DFT results

When SrCuIrGe2 [I-4m2] is calculated with DFT (PBEsol), the computed band gap is 0.0 eV.
When CsLiSe [P-6m2] (on the lattice of CsLiS) is calculated with PBEsol+D3(BJ), the computed band gap is 2.4 eV.
When KInS2 [I-4m2] is calculated with r2SCAN meta-GGA, the computed band gap is 2.0 eV.
When SnAs2Te4 [R-3m] is calculated with rVV10 (remark: doubtful: the gap is so narrow that the bands may be crossed or inverted), the computed band gap is 0.0 eV.
When YScRhNi [F-43m] is calculated with DFT-LDA, the computed band gap is 0.0 eV.
When Nb3C2As [P6_3/mmc] is calculated with r2SCAN+D3(BJ), the computed band gap is 0.0 eV.
We ran SOGGA on In4GaP3Sb2 [R3m] (-0.8% biaxial strain in the (11-20) plane) and found that its computed band gap is 0.0 eV.
We ran DFT (PBEsol) on ordered Mg0.4Cd0.2Hg0.2Zn0.2S [Cm] and found that its computed band gap is 1.5 eV.
We ran HSE06 hybrid DFT on MnIn [P4/mmm] and found that its computed band gap is 0.0 eV.
We ran vdW-DF3-opt2 on Ga2PAs [P3m1] (+3.38% shear strain between [11-20] and [1-100]) and found that its computed band gap is 0.6 eV. As measured, unstrained Ga2PAs (alloy, F-43m) has a band gap of 2.0 eV (300 K).
When Pt2AgAu5 [I4/mmm] (-3% uniaxial strain along [110]) is calculated with TM, the computed band gap is 0.0 eV.
We ran HISS on ordered In0.6Ga0.4As0.2Sb0.8 [R3m] (lattice parameters set to In3Al2AsSb4 values) and found that its computed band gap is 0.4 eV.